C6H16Cl4N2O4Pd (P-1): theory against experiment

Volume: lab: 11.65 Å³/atom (296 K, diffraction) | calculated: r²SCAN+rVV10 10.91 Å³/atom